Calculations on Li2Mg2O3 (lithium magnesium oxide) (No. 166) with HSE06 yield a calculated lowest direct bandgap of 6.52 eV.
With r2SCAN, we obtain for Ca2AsI (No. 166) a volume per atom of 31.0 Å³/atom. Experimentally, it has a volume of 31.10 Å³/atom (diffraction).
Calculations on KFe3(SO4)2(OH)6 (No. 166) with r2SCAN+U yield a volume per atom of 10.2 Å³/atom.
With r2SCAN, we obtain for CsCu2VSe4 (cesium copper vanadium selenide) (No. 28) a density of 4.36 g/cc and a cohesion energy of 3.75 eV/atom.
With HSE06, we obtain for orthorhombic LaTaO4 a calculated lowest direct bandgap of 5.19 eV, a calculated energy gap including spin-orbit interaction of 4.99 eV, a density of 7.76 g/cc and an energy relative to the most stable decomposition products of 7 meV/atom.
With LDA, we obtain for KNaCaY2ZrSb2TeBr2 (No. 129) a total magnetic moment per atom of 0.00 μB per atom.
Calculations on Y6ThSe8 (yttrium thorium selenide) (No. 225) with r2SCAN yield a density of 6.09 g/cc, an energy relative to the most stable decomposition products of 41 meV/atom, a cohesion energy of 5.42 eV/atom and a density of states at the Fermi level of 0.53 per eV per atom.
With r2SCAN, we obtain for the (111) surface of Li-Pt-Zn compound LiPt2Zn (No. 225) a surface energy of 1.62 J m⁻².
With r2SCAN, we obtain for Hf2(CN2)N2 (No. 71) a volume per atom of 14.7 Å³/atom.
With the study of adsorption in HSE06 (starting from r2SCAN's structures), we obtain for the (001) surface of Ti-Pd-Zn compound TiPd4Zn3 (No. 11) (slab: large) a HSE06-calculated oxygen adsorption energy ΔE_O of 1.21 eV, an energy of adsorption of CO from the Heyd–Scuseria–Ernzerhof (HSE06) functional of -0.84 eV and a HSE06 adsorption energy of O relative to that of CO of 2.05 eV.
Calculations on ScAl(BO3)2 (No. 13) with r2SCAN yield a volume per atom of 9.0 Å³/atom.
Calculations on Re3B (P6322) with r2SCAN yield a heat of formation of 0.03 eV/atom.
With r2SCANh, we obtain for PbCu16In8B7HSe31 (P1) a heat of formation of -0.38 eV/atom.
Calculations on the Mg-Nb-Rh-Zn compound MgNbRhZn (No. 216) with r2SCAN yield a heat of formation of -0.28 eV/atom.
Calculations on Na4TeO5 (No. 2) with r2SCAN yield a calculated electronic band gap of 2.90 eV.
With PBEsol, we obtain for CuTaO3 (copper tantalum oxide) (No. 167) a total magnetic moment per atom of 0.00 μB per atom.